GGA-PBEsol run on rhombohedral CdZn3S3Se [R3m, rhombohedral], ε_biax = +2% in the (0001) plane (remark: without LO-TO splitting) finished: highest zone-center phonon = 292 cm-1
GGA-PBEsol run on trigonal Hg2SSe [P3m1, trigonal] (remark: without LO-TO splitting) finished: highest zone-center phonon = 243 cm-1
GGA-PBE run on orthorhombic Ga2AlSb3 [Imm2, orthorhombic], at 3 GPa (remark: without LO-TO splitting) finished: highest zone-center phonon = 324 cm-1
GGA-PBE run on orthorhombic Sr2SnTiO6 [Pmm2, orthorhombic] (remark: without LO-TO splitting) finished: highest zone-center phonon = 730 cm-1
rigid-ion Morse (force field) run on orthorhombic BaCaSn2O6 [Imm2, orthorhombic] (remark: without LO-TO splitting) finished: highest zone-center phonon = 843 cm-1
MACE-MPA-0+D3(BJ) (machine-learned potential) run on rhombohedral AsSbSeTe2 [R3m, rhombohedral] (remark: without LO-TO splitting) finished: highest zone-center phonon = 196 cm-1
GGA-PBEsol run on orthorhombic BaCl2 [Pnma, orthorhombic], ε_biax = -0.75% in the (100) plane (remark: without LO-TO splitting) finished: highest zone-center phonon = 208 cm-1
r²SCAN run on rhombohedral CuCrO2 [R-3m, rhombohedral] (remark: not the ground state; without LO-TO splitting) finished: highest zone-center phonon = 709 cm-1 [observed: highest zone-centre phonon 703 cm⁻¹ (3-layer polytype, powder, Raman)]
GFN1-xTB (tight binding) run on zincblende AlAs, -1.5% [111] uniaxial strain (remark: without LO-TO splitting) finished: highest zone-center phonon = 345 cm-1 [observed: unstrained AlAs (zinc blende, F-43m): highest zone-centre phonon 363 cm⁻¹ (Raman)]
GFN1-xTB (tight binding) run on WMoSe4, sheet, -1% biaxial strain in its plane (remark: without LO-TO splitting) finished: highest zone-center phonon = 312 cm-1
LDA run on monoclinic SnGeTe2 [Cm, monoclinic] (remark: without LO-TO splitting) finished: highest zone-center phonon = 149 cm-1
MACE-MPA-0 (machine-learned potential) run on orthorhombic Al2ZrO5 [Cmcm, orthorhombic] (remark: without LO-TO splitting) finished: highest zone-center phonon = 816 cm-1
GGA-PBE run on cubic Ag3Sn [Pm-3m, cubic] (remark: without LO-TO splitting) finished: highest zone-center phonon = 135 cm-1
MACE-MPA-0 (machine-learned potential) run on tetragonal NiCuAl2 [P4/mmm, tetragonal], ε_biax = -1.5% in the (110) plane (remark: without LO-TO splitting) finished: highest zone-center phonon = 350 cm-1
SevenNet-0 (machine-learned potential) run on tetragonal BaSc2HfO6 [P4/mmm, tetragonal] (remark: without LO-TO splitting) finished: highest zone-center phonon = 838 cm-1
GGA-PBEsol run on cubic Mg3SbH3 [Pm-3m, cubic] (remark: without LO-TO splitting) finished: highest zone-center phonon = 567 cm-1